DFT results

Q: What does r2SCAN give for ZnCdSiSe4 (space group I-4)?
A: The formation energy is -0.7 eV atom⁻¹.

Q: What does r2SCAN give for NdCdPO (space group P4/nmm)?
A: The formation energy is -1.9 eV atom⁻¹.

Q: What does r2SCAN give for Os4CaB4 (space group P42/n)?
A: The formation energy is -0.3 eV atom⁻¹.

Task: estimate the r2SCAN result for ordered Hf2Te0.5S0.5 (space group P63/mmc).
Answer: formation energy -0.8 eV atom⁻¹

Task: estimate the r2SCAN result for NiTc (space group Pmma).
Answer: formation energy 0.0 eV atom⁻¹

Q: What does r2SCAN give for Na6CaBi2Mg2HgO12 (space group P2)?
A: The formation energy is -1.8 eV atom⁻¹.

Q: What does r2SCAN+rVV10 give for W3O13P2 (space group Pnma)?
A: The formation energy is -2.3 eV atom⁻¹.

Q: What does r2SCAN give for Co5Pt (space group R-3m)?
A: The formation energy is 0.0 eV atom⁻¹.

Q: What does r2SCAN+U give for MoPdO4 (space group Cmmm)?
A: The formation energy is -1.4 eV atom⁻¹.

Q: What does r2SCAN give for D8m W5Si3?
A: The formation energy is -0.2 eV atom⁻¹.
Experimentally, it has a formation enthalpy of -195 kJ/mol (tetragonal, 298 K).

Task: estimate the r2SCAN result for MgTiP2O8 (space group C2/m).
Answer: formation energy -2.8 eV atom⁻¹

Task: estimate the r2SCAN result for Ag3AsO4 (space group P-43n).
Answer: formation energy -0.7 eV atom⁻¹
When it is measured, the formation enthalpy is -634 kJ/mol (powder, 298 K, tabulated standard enthalpy).